CdZn3SeTe3 (Pmm2) by GGA-PBEsol => volume 28.0 Å³ per atom
Al1 In3 P3 Sb1 (Amm2) by LDA => volume 20.7 Å³ per atom
Ga3 In1 S1 Se3 (P3m1), under uniaxial strain of +1.5% in the [0001] direction by PBE+D3(BJ) => volume 25.3 Å³ per atom
MgCd2Zn2HgO6 (Cm) by GGA-PBEsol => volume 14.1 Å³ per atom
GaAlAs2 (P3m1), P3m1 order with 50% unlike pairs by GGA-PBE => volume 23.7 Å³ per atom
Ba1 O6 Sr1 Te2 (Pm), biaxial ε∥ = +1%, (001) plane by LDA => volume 16.8 Å³ per atom
F4 Li1 Sc1 (R-3m) by GGA-PBE => volume 11.4 Å³ per atom
Fe1 Ru1 (Cmmm), at 8 GPa by GGA-PBE => volume 12.7 Å³ per atom
AuSn2Sb2 (Aea2), -1% biaxial strain in the (001) plane by r²SCAN (remark: doubtful: it relaxed to a cell whose proportions differ from the given one's by over 8%) => volume 27.4 Å³ per atom
ordered In0.8Ga0.2P (Imm2), under uniaxial strain of -1.2% in the [001] direction by GGA-PBEsol => volume 24.2 Å³ per atom
Zr2Sb2TeSe (P21/m), at 3 GPa by CHGNet 0.3.0 (machine-learned potential) => volume 23.0 Å³ per atom
h-BN (P6_3/mmc), at 4.5 GPa by rev-vdW-DF2 => volume 8.2 Å³ per atom [observed: BN (P63/mmc) at ambient pressure: volume 9.04 Å³/atom (diffraction)]
CuPt-ordered InAlP2 (R3m), -4.5% biaxial strain in the (0001) plane by GGA-PBE => volume 22.0 Å³ per atom
dolomite-type MgCdC2O6 (R-3) by WC => volume 10.3 Å³ per atom [observed: volume 10.30 Å³/atom (diffraction)]
Ga3PAs2 (Cm), Imm2 order by GFN1-xTB (tight binding) => volume 23.5 Å³ per atom
MnFe3 (R-3m), +1% biaxial strain in the (11-20) plane by GGA-PBEsol => volume 11.0 Å³ per atom
Co1 Mn1 O6 Sr2 (P4/mmm) by GGA-PBE => volume 11.3 Å³ per atom
B2 C2 Cd3 Sn3 (P-6m2), biaxial ε∥ = +0.8%, (0001) plane by SevenNet-l3i5 (machine-learned potential) => volume 18.4 Å³ per atom
Li2 Nb1 O6 Ta1 (P4/m), at 20 GPa by MACE-MPA-0 (machine-learned potential) => volume 10.5 Å³ per atom
O8 Si3 Zr1 (R3m) by rigid-ion Morse (force field) => volume 20.5 Å³ per atom
B2 ScCd (Pm-3m) by rev-vdW-DF2 => volume 21.8 Å³ per atom
F3 Na1 Zn1 (Pnma) by CHGNet 0.3.0 (machine-learned potential) => volume 12.2 Å³ per atom [observed: volume 11.72 Å³/atom (293 K, diffraction)]
Al4 Co1 Ni2 Rh1 (Pmmm) by GGA-PBEsol => volume 12.0 Å³ per atom
Cd2 La1 N4 Ta1 (I-4m2) by GGA-PBEsol => volume 14.0 Å³ per atom
Ge1 Hf1 O6 Zn2 (R3), biaxial ε∥ = +1.6%, (0001) plane by AM05 => volume 10.9 Å³ per atom
Te1 Zn1 (P6_3mc) by GGA-PBEsol => volume 28.0 Å³ per atom [observed: Te1 Zn1 (F-43m): volume 28.22 Å³/atom (diffraction)]
B33 CuZr, under uniaxial strain of +1% in the [001] direction by GGA-PBEsol => volume 17.0 Å³ per atom
Cu1 Sn4 (Ccce), biaxial ε∥ = -1%, (001) plane by LDA => volume 22.5 Å³ per atom
As1 P1 Sn1 Zn1 (I2_12_12_1), under uniaxial strain of +0.75% in the [001] direction by SevenNet-l3i5 (machine-learned potential) => volume 24.8 Å³ per atom
Fe2Pt3Ni3 (Cmmm), at 5 GPa by MACE-MPA-0 (machine-learned potential) => volume 12.9 Å³ per atom
As1 Nb3 P2 (Cm), 50% unlike-species pairs, Cm ordering by GGA-PBE => volume 16.7 Å³ per atom
NaSH (P21/m) by LDA (remark: doubtful: it relaxed to a cell whose proportions differ from the given one's by over 8%) => volume 15.5 Å³ per atom